r2SCAN gives kappa-phase Mo4Hf9Si a volume of 20.0 Å³ per atom.
r²SCAN+D4 gives GeTe (P6_3/mmc) a volume of 26.6 Å³ per atom. As measured, GeTe (Fm-3m) has a volume of 27.16 Å³/atom (diffraction).
r²SCAN+rVV10 predicts that Hg3PdRb (P6_3/mmc) has a volume of 26.3 Å³ per atom.
r²SCAN+U gives LiFeO5As (P-1) a volume of 10.6 Å³ per atom.